First-principles data

Q: What does r2SCAN give for intermetallic ScMn (P4/mmm) (remark: the magnetic order is undecided)?
A: The largest atomic moment is 3.96 μB, the magnetisation is 0.00 T, the size of the spin polarisation at Fermi level is 0.00 % and the lead of parallel spins over the best other order is -3.5 meV per magnetic atom.

Task: estimate the r²SCAN+rVV10 result for the copper tin oxide Cu2SnO5 (P1).
Answer: largest atomic moment 0.58 μB, magnetisation 0.00 T and size of the spin polarisation at Fermi level 66 %

Task: estimate the r2SCAN result for the strontium nickel silicide SrNi4Si (Pnma) (remark: the magnetic order is undecided).
Answer: largest atomic moment 0.40 μB, magnetisation 0.12 T, size of the spin polarisation at Fermi level 22 % and lead of parallel spins over the best other order 1 meV per magnetic atom

Q: What does r2SCAN give for Zr3CoZn (Pnn2)?
A: The largest atomic moment is 1.17 μB, the magnetisation is 0.00 T, the size of the spin polarisation at Fermi level is 0.00 % and the lead of parallel spins over the best other order is -35 meV per magnetic atom.

Task: estimate the r2SCAN result for the calcium nickel selenide CaNi3Se4 (P2/m).
Answer: largest atomic moment 1.28 μB and magnetisation 0.00 T

Q: What does r²SCAN+U give for the ruthenium vanadium oxide Ru2VO6 (P21)?
A: The largest atomic moment is 0.61 μB, the magnetisation is 0.00 T and the lead of parallel spins over the best other order is -38 meV per magnetic atom.

Q: What does r²SCAN+U give for VRhOF4 (P-1) (remark: the magnetic order is undecided)?
A: The largest atomic moment is 1.54 μB, the magnetisation is 0.28 T and the lead of parallel spins over the best other order is 0.0 meV per magnetic atom.

Task: estimate the r2SCAN result for Co3ZnGa3 (Ia-3d).
Answer: largest atomic moment 0.76 μB, magnetisation 0.26 T, size of the spin polarisation at Fermi level 51 % and lead of parallel spins over the best other order 7 meV per magnetic atom

Task: estimate the r²SCAN+rVV10 result for the cobalt aluminum sulfide Co2Al2S5 (P3m1).
Answer: largest atomic moment 1.59 μB, magnetisation 0.00 T and size of the spin polarisation at Fermi level 0.00 %

Task: estimate the r²SCAN+U result for the zirconium titanium vanadium oxide ZrTiVO6 (P21/c) (remark: the magnetic order is undecided).
Answer: largest atomic moment 0.78 μB, magnetisation 0.11 T and lead of parallel spins over the best other order 0.0 meV per magnetic atom

Task: estimate the r2SCAN result for intermetallic ZrNbMn4 (R3m).
Answer: largest atomic moment 3.16 μB, magnetisation 0.57 T and size of the spin polarisation at Fermi level 26 %

Q: What does r2SCAN give for L21 ZnCo2Ge?
A: The largest atomic moment is 0.76 μB, the magnetisation is 0.00 T, the size of the spin polarisation at Fermi level is 0.00 % and the lead of parallel spins over the best other order is -33 meV per magnetic atom.

Q: What does r2SCAN give for Ca4MgCdNiS7 (R3m)?
A: The largest atomic moment is 1.48 μB, the magnetisation is 0.00 T and the lead of parallel spins over the best other order is -10 meV per magnetic atom.

Q: What does HSE06 give for Pb2MnSi2O7Cl (P4bm)?
A: The largest atomic moment is 3.26 μB, the magnetisation is 0.00 T and the lead of parallel spins over the best other order is -30 meV per magnetic atom.

Task: estimate the r²SCAN+rVV10 result for Ni2SeS (P-6m2).
Answer: largest atomic moment 1.16 μB, magnetisation 0.00 T and lead of parallel spins over the best other order -213 meV per magnetic atom

Q: What does r2SCAN give for the strontium cobalt nitride Sr4CoN3 (I4/mmm)?
A: The largest atomic moment is 1.83 μB, the magnetisation is 0.13 T, the size of the spin polarisation at Fermi level is 1 % and the lead of parallel spins over the best other order is 21.1 meV per magnetic atom.

Task: estimate the r²SCAN+U result for the magnesium manganese oxide Mg3Mn2O5 (R-3m).
Answer: largest atomic moment 4.23 μB, magnetisation 0.00 T and lead of parallel spins over the best other order -47 meV per magnetic atom

Task: estimate the r²SCAN+U result for CuFeO2 (I41cd).
Answer: largest atomic moment 3.71 μB, magnetisation 0.00 T and lead of parallel spins over the best other order -188 meV per magnetic atom
When CuFeO2 (delafosite, R-3m) is measured, the ordered moment is 4.4 μB (for Fe). When CuFeO2 (delafossite, rhombohedral, R-3m) is measured, the saturation moment per atom is 1.25 μB (powder, in a saturating field, 8 K, pulsed-field magnetization).

Task: estimate the r2SCAN result for GaInFeYN4 (Pmn21).
Answer: largest atomic moment 3.39 μB and magnetisation 0.00 T

Q: What does PBEsol give for NiPd2Cu (P4/mmm)?
A: The largest atomic moment is 0.65 μB, the magnetisation is 0.22 T, the size of the spin polarisation at Fermi level is 27 % and the lead of parallel spins over the best other order is 18 meV per magnetic atom.

Q: What does r2SCAN give for the barium tin ruthenium oxide BaSnRuO5 (R3m)?
A: The largest atomic moment is 1.48 μB, the magnetisation is 0.00 T, the size of the spin polarisation at Fermi level is 0.00 % and the lead of parallel spins over the best other order is -5 meV per magnetic atom.

Task: estimate the r²SCAN+U result for the barium manganese oxide BaMnO2 (I-42d).
Answer: largest atomic moment 3.98 μB, magnetisation 0.00 T and lead of parallel spins over the best other order -60.2 meV per magnetic atom

Task: estimate the r2SCAN result for intermetallic Ti3Mo (Pm-3n).
Answer: largest atomic moment 0.51 μB, magnetisation 0.33 T and size of the spin polarisation at Fermi level 32 %

Task: estimate the r²SCAN+rVV10 result for BaFe2GeSe6 (P1).
Answer: largest atomic moment 3.42 μB, magnetisation 0.00 T and lead of parallel spins over the best other order -339 meV per magnetic atom